Calculated properties

compound; symmetry; system; method; volume [Å³ per atom]; experiment
NaInClI; P4/mmm; -; GGA-PBEsol; 33.0; -
ordered Si0.5Sn0.5; R3m; -; GFN1-xTB (tight binding); 27.5; -
rock-salt strontium oxide; -; pressure: 20 GPa; SevenNet-0+D3(BJ) (machine-learned potential); 14.5; SrO (Fm-3m) at ambient pressure: volume = 14.99 Å³/atom (diffraction)
Rb2MnFeF6; P4/mmm; -; PBE+U; 15.6; -
BaCoCrF7; C2/c; -; PBE+U; 14.3; -
Sn2PtTe3S2Se; P3m1; -; DFT-LDA; 24.0; -
ordered Al0.25Ga0.75N; Imm2; -; PBE+D3(BJ); 12.4; -
ordered W0.5Mo0.5Te2; P-6m2; (0001)-plane biaxial strain: +1.6%; DFT-LDA; 24.4; -
MgZn3S2Se2; P3m1; -; r2SCAN meta-GGA; 21.9; -
wurtz-stannite MgCu2SiSe4; -; -; r2SCAN meta-GGA; 21.9; volume = 21.98 Å³/atom (293 K, diffraction)
2H-silicon carbide; -; -; PET-MAD-S 1.6 (machine-learned potential); 10.4; volume = 10.34 Å³/atom (diffraction)
PtNi3Si4; R3; -; PET-OMat-S (machine-learned potential); 12.3; -
CuAu-I ordered In0.5Ga0.5As; -; uniaxial strain ε = +2% along [110]; GGA-PBEsol; 25.5; -
ZnSnO3 (zinc metastannate); R32; pressure: 10 GPa; SevenNet-0 (machine-learned potential); 11.2; -
MgC2; C2/c; -; r2SCAN meta-GGA; 12.2; -
Mn2Ni3O8; C2/m; -; PBE+U; 10.2; -